First-principles data

- tetragonal SrFe2Si2 (I4/mmm): r²SCAN shear modulus G 54 GPa, Young's modulus 122 GPa
- monoclinic U3AsP3 (Cc): r²SCAN highest magnetic moment on any atom 1.99 μB, magnetic polarization J 0.47 T, magnitude of the spin polarization at the Fermi level 100 %, E(lowest non-FM order) − E(FM) 36 meV per magnetic atom
- hexagonal KAgTe (P6_3/mmc): r²SCAN high-frequency dielectric constant ε∞ (r2SCAN) 6.68
- α-lithium metagallate: r²SCAN crystallographic density Dx 5.13 g/cm^3, E_coh per atom 4.70 eV atom⁻¹ [experimental value: LiGaO2 (orthorhombic, Pna21): density = 4.175 g/cm³]
- rhombohedral antimony selenide iodide (SbSeI) (R-3m): rev-vdW-DF2 volume per atom 33 Å³/atom [experimental value: SbSeI (Pnma): volume = 31.15 Å³/atom (diffraction)]
- cubic CsRbAu2 (Fm-3m): GGA-PBE ΔEf -0.3 eV atom⁻¹
- Eu2Y3P4 (R-3m): r²SCAN ΔEf -1.6 eV atom⁻¹
- tetragonal MnRu2Ga2Ge2 (I4_1): r²SCAN magnetic moment per atom 0.0 μ_B/atom